La2CoSi2 (space group C2/m, no. 12) was studied in DFT-r2SCAN, where its largest on-site spin moment (sphere-integrated) equals 1.23 Bohr magnetons. Within DFT-r2SCAN, Ta6CoRu5 (space group C2/m, no. 12) is found to have a largest on-site spin moment (sphere-integrated) of 1.58 Bohr magnetons. Au3Sb2F18 (space group P21/c, no. 14) was studied in r²SCAN+rVV10, where its largest on-site spin moment (sphere-integrated) equals 0.56 Bohr magnetons, its avg. spin splitting (VBM − 1 eV to VBM) equals 0.003 eV, its average spin splitting within 1 eV above the conduction band minimum equals 0.006 eV and its min E(other magnetic orders) − min E(altermagnetic orders) equals 0.0 meV per magnetic atom. Within DFT-r2SCAN, NiCu (space group Pmma, no. 51) is found to have a largest on-site spin moment (sphere-integrated) of 0.46 Bohr magnetons. Within r²SCAN+U, Ba3CeFe2O8 (space group P-3m1, no. 164) is found to have a largest on-site spin moment (sphere-integrated) of 3.62 Bohr magnetons. Within r²SCAN+U, Na3Mn(CO3)(PO4) (space group P21/m, no. 11) is found to have a largest on-site spin moment (sphere-integrated) of 4.20 Bohr magnetons. Within DFT-r2SCAN, CrFePd6 (space group P4/mmm, no. 123) is found to have a largest on-site spin moment (sphere-integrated) of 3.58 Bohr magnetons. Within DFT-r2SCAN, ScHfFeNi (space group P4mm, no. 99) is found to have a largest on-site spin moment (sphere-integrated) of 1.16 Bohr magnetons. Within DFT-r2SCAN, Sc3MgIn2 (space group C2/m, no. 12) is found to have a largest on-site spin moment (sphere-integrated) of 0.27 Bohr magnetons. Within DFT-r2SCAN, VRhGe (space group P4/nmm) is found to have a largest on-site spin moment (sphere-integrated) of 1.18 Bohr magnetons. Within r²SCAN+U, orthorhombic LiCuVO4 is found to have a largest on-site spin moment (sphere-integrated) of 0.71 Bohr magnetons and a min E(other magnetic orders) − min E(altermagnetic orders) of -8.6 meV per magnetic atom. Experiment gives LiCuVO4 (Imma) an ordered moment of 0.31 μB (orthorhombically distorted inverse spinel, single crystal, for Cu, elastic neutron diffraction). Within r²SCAN+U, Ba3Ti2VO8 (space group P-3m1, no. 164) is found to have a largest on-site spin moment (sphere-integrated) of 2.18 Bohr magnetons. EuFe2Cl8 (space group P2/c, no. 13) was studied in r²SCAN+U+rVV10, where its largest on-site spin moment (sphere-integrated) equals 6.65 Bohr magnetons and its min E(other magnetic orders) − min E(altermagnetic orders) equals -13 meV per magnetic atom. Y5Fe2In4 (space group Pbam, no. 55) was studied in DFT-r2SCAN, where its largest on-site spin moment (sphere-integrated) equals 2.74 Bohr magnetons and its min E(other magnetic orders) − min E(altermagnetic orders) equals -79 meV per magnetic atom. BaEu2NiO5 (space group Immm, no. 71) was studied in r²SCAN+U, where its largest on-site spin moment (sphere-integrated) equals 6.04 Bohr magnetons. Sc2CrRu3 (space group P63/mmc, no. 194) was studied in DFT-r2SCAN, where its largest on-site spin moment (sphere-integrated) equals 2.38 Bohr magnetons, its avg. spin splitting (VBM − 1 eV to VBM) equals 0.032 eV, its average spin splitting within 1 eV above the conduction band minimum equals 0.027 eV, its largest transport spin polarization equals 0.0 % and its min E(other magnetic orders) − min E(altermagnetic orders) equals 48 meV per magnetic atom. Within DFT-r2SCAN, Mn2Al13 (space group P-1, no. 2) is found to have a largest on-site spin moment (sphere-integrated) of 2.23 Bohr magnetons. Within DFT-r2SCAN, LiOsO3 (space group R-3c, no. 167) is found to have a largest on-site spin moment (sphere-integrated) of 1.04 Bohr magnetons, an avg. spin splitting (VBM − 1 eV to VBM) of 0.060 eV, an average spin splitting within 1 eV above the conduction band minimum of 0.067 eV and a min E(other magnetic orders) − min E(altermagnetic orders) of 116 meV per magnetic atom. Ba2RuO5 (space group P4/mmm, no. 123) was studied in DFT-r2SCAN, where its largest on-site spin moment (sphere-integrated) equals 0.91 Bohr magnetons. Na4Ni3Sb2O10 (space group C2/m) was studied in r²SCAN+U, where its largest on-site spin moment (sphere-integrated) equals 1.69 Bohr magnetons. Zr2VPd9 (space group P4/mmm, no. 123) was studied in DFT-r2SCAN, where its largest on-site spin moment (sphere-integrated) equals 1.88 Bohr magnetons. TlAgNpSe3 (space group Cmcm, no. 63) was studied in r²SCAN+rVV10, where its largest on-site spin moment (sphere-integrated) equals 3.11 Bohr magnetons. Within DFT-r2SCAN, Ti3Fe2Ru (space group P4/mmm, no. 123) is found to have a largest on-site spin moment (sphere-integrated) of 1.05 Bohr magnetons. CeCoO3 (space group Cmcm, no. 63) was studied in r²SCAN+U, where its largest on-site spin moment (sphere-integrated) equals 2.55 Bohr magnetons and its min E(other magnetic orders) − min E(altermagnetic orders) equals -1.1 meV per magnetic atom.